Computed values

[DFT-PBE] tetragonal Cu2InGaSe4 [#82], point defect Cd(Ga), 1 out of 4: lattice constant a = 5.776 Å, lattice constant c = 11.68 Å, mean distance from the doped site to its 4 nearest neighbours = 2.643 Å, change in volume per atom = 0.988 %
[MACE-MPA-0 (machine-learned potential)] monoclinic Cd4SSe3 [#8], point defect V(Cd)^0 (site 1 of 4), supercell size: 32 atoms, reference: pure elements: formation energy = 2.31 eV
[DFT (LDA)] monoclinic NiCu5(100) [#12], 6.1 Å thick: density of states within about 0.2 eV of the Fermi level = 0.442 states/eV per atom
[DFT (LDA)] SiGe3H, 2D sheet, Br-terminated in place of the outermost H: electron affinity = 5.44 eV
[DFT-PBEsol] tetragonal Na2Mn2AsSb [#99], point defect Pb(As), 1 out of 4: lattice constant a = 4.176 Å, lattice constant c = 7.379 Å, mean distance from the doped site to its 4 nearest neighbours = 2.745 Å, change in volume per atom = 2.636 %
[DFT-PBEsol] orthorhombic CoFe(010) [#65], 6.0 Å thick: density of states within about 0.2 eV of the Fermi level = 0.864 states/eV per atom, spin polarisation near the Fermi level = -58.89 %, largest spin moment on one atom = 2.783 μB
[DFT-PBEsol] rock-salt TiC [#225], point defect V(C)^0, 32-atom supercell: mean outward shift of the defect site's first shell of neighbours = 0.078 Å, largest shift of a host atom = 0.078 Å
[MACE-MPA-0 (machine-learned potential)] LaPd2In [P63/mmc], Sn substituting for In, 1 in 8: substitution energy = -0.28 eV
[DFT-PBEsol] rhombohedral InAlGa2O6 [#146]: volume = 10.2 Å³/atom
[DFT-PBEsol] Mg2ZnO3 [P-1], neutral O vacancy (site 2 of 4), 24-atom cell: mean outward shift of the defect site's first shell of neighbours = -0.015 Å, largest shift of a host atom = 0.452 Å
[DFT-PBE] orthorhombic Fe2Co(110) [#67], 4.6 Å thick: net magnetic moment = 2.41 μB/atom
[DFT-PBEsol] Al5P4As [R3m], Se substituting for As, 1 in 4: calculated widest gap near the Fermi level = 1.266 eV, calculated gap between filled and empty levels = 0.000 eV
[PET-OMat-S+D3(BJ) (machine-learned potential)] monoclinic Cd2AsP3 [#5]: volume = 22.6 Å³/atom
[DFT-PBEsol] orthorhombic Sc2InY2N5(010) [#71], 4.7 Å thick: surface energy = 1.04 J/m2
[revPBE+D3(BJ)] triclinic Sn4S7Se [#1], point defect Te(S) (site 4 of 7), 1 out of 14 (remark: doubtful: it includes the strain energy of another functional's geometry): substitution energy = 0.90 eV
[DFT-HSE06] rhombohedral Bi2Te3 [#166], 2D sheet, 2-layer: ionization energy = 5.22 eV; vs lab value: Bi2Te3 (R-3m): ionisation energy = 5.3 eV (photoemission threshold)
[DFT-r2SCAN] orthorhombic AgCuS(010) [#62], 7.9 Å thick: mean distance to the nearest neighbour = 2.268 Å, distance between the film's outermost nuclei = 6.794 Å, shortest distance between two atoms = 2.140 Å
[vdW-DF-cx] tetragonal Co2ZrSi2(100) [#139], 5.6 Å thick: calculated band gap = 0.00 eV
[DFT-r2SCAN] monoclinic GeSi3C3Sn [#8], point defect V(Ge)^0, 32-atom supercell: density of states within about 0.4 eV of the Fermi level = 0.098 states/eV per atom
[DFT-PBE] ScNb [P-6m2], (11-20) surface, 9.2 Å film: density of states within about 0.2 eV of the Fermi level = 1.350 states/eV per atom
[PET-OMat-S (machine-learned potential)] monoclinic Ta2NbC3(100) [#12], 13.3 Å thick: surface energy = 1.21 J/m2
[SevenNet-l3i5 (machine-learned potential)] K4Ag2SbAs [Amm2]: formation energy = -0.43 eV/atom
[DFT-HSE06] GeSi5N8 [Pm], neutral N vacancy (site 2 of 8), 28-atom cell: calculated widest gap near the Fermi level = 1.808 eV, calculated gap between filled and empty levels = 1.186 eV, net spin moment of the cell = 0.999 μB, largest spin moment on one atom = 0.227 μB
[optB86b-vdW] o-HfO2(100) [#29], 7.8 Å thick: ionization energy = 7.38 eV
[DFT-PBE] tetragonal BaPbSr2Sn4O12 [#139] (remark: doubtful): hole mass (harmonic mean over directions) = 1.179 m_e
[r2SCAN+D3(BJ)] 1T-TiSe2, 2D sheet, 1 layer thick: cleavage energy = 0.42 J/m2
[DFT-r2SCAN] orthorhombic WTiO4(100) [#44], 4.0 Å thick (remark: doubtful: it includes the strain energy of another functional's geometry): surface energy = 0.59 J/m2
[MACE-MPA-0+D3(BJ) (machine-learned potential)] orthorhombic Li2CdGeO4 [#20]: volume = 12.5 Å³/atom; vs lab value: Li2CdGeO4 (Pmn21): volume = 11.65 Å³/atom (diffraction)
[DFT-PBEsol] Sb4Se3Te3, point defect S(Te) (site 3 of 3) in a sheet, 1 out of 6: substitution energy = -0.14 eV
[DFT-r2SCAN] trigonal Ba2MnSnO6 [#164] (remark: doubtful: it includes the strain energy of another functional's geometry): formation energy = -2.41 eV/atom
[DFT-r2SCAN] orthorhombic Co3NiSi8 [#47], point defect Ga(Si) (next to 4 Co), 1 out of 16: density of states within about 0.4 eV of the Fermi level = 0.278 states/eV per atom
[RPBE] rhombohedral Mg2TiGeO6 [#146]: hole mass (harmonic mean over directions) = 1.660 m_e